DFT results

compound  symmetry  experimental value  functional  isotropic shear modulus [GPa]  isotropic Young's modulus [GPa]  isotropic Poisson's ratio  elastic constant C11 [GPa]  elastic constant C12 [GPa]  elastic constant C13 [GPa]
rock-salt SrO  -  shear modulus = 58.69 GPa (rock salt, single crystal, 298 K, Hill average from single-crystal constants, ultrasonic pulse), Young's modulus = 142.3 GPa (300 K, Hill average of single-crystal elastic constants), Poisson's ratio = 0.212 (rock salt, single crystal, 300 K, Hill average from single-crystal constants, ultrasonic pulse), C11 = 170 GPa (rocksalt), C12 = 46 GPa (rocksalt)  HSEsol  62.7  156  0.241  195  53.0  53.0
orthorhombic BaMnF<sub>4</sub>  Cmc2<sub>1</sub>  -  HSEsol  24.8  65.4  0.320  148  40.5  62.3
cubic NH<sub>4</sub>Cl  P-43m  -  rev-vdW-DF2  14.9  37.6  0.262  46.8  16.2  16.2
zircon-type ZrSiO<sub>4</sub>  -  shear modulus = 98.5 GPa (zircon, 293 K, resonant ultrasound spectroscopy), Young's modulus = 195 GPa (zircon, ceramic, 298 K, monolithic, average of four samples, flexure load-deflection), Poisson's ratio = 0.25 (zircon, 298 K), C11 = 423.7 GPa (zircon, single crystal, nonmetamict), C12 = 70.3 GPa (zircon, single crystal, nonmetamict), C13 = 149 GPa (zircon)  vdW-DF-cx  102  265  0.299  408  66.9  148
defect stannite HgIn<sub>2</sub>Te<sub>4</sub>  -  C11 = 43.1 GPa (defect stannite, single crystal, 77 K or room temperature, ultrasonic pulse superposition), C12 = 25.4 GPa (defect stannite, single crystal, ultrasonic pulse superposition), C13 = 21.8 GPa (defect stannite, single crystal, 77 K or room temperature, ultrasonic pulse superposition)  optB88-vdW  13.1  33.9  0.292  39.0  26.0  20.1
zinc-blende ZnSe  -  shear modulus = 28.9 GPa (polycrystal, ultrasonic pulse-echo overlap), Young's modulus = 70.3 GPa (polycrystal, CVD), Poisson's ratio = 0.28 (zinc blende), C11 = 90 GPa (zincblende, 298 K), C12 = 49.8 GPa (298 K)  r²SCAN+D3  30.2  78.9  0.306  92.5  55.6  55.6
CdSiP<sub>2</sub> chalcopyrite  -  -  OFR2  40.4  104  0.289  124  60.1  66.5
ScAlO3 perovskite  Pnma  shear modulus = 140 GPa (perovskite, isotropic aggregate value)  r²SCANh  135  341  0.258  473  163  143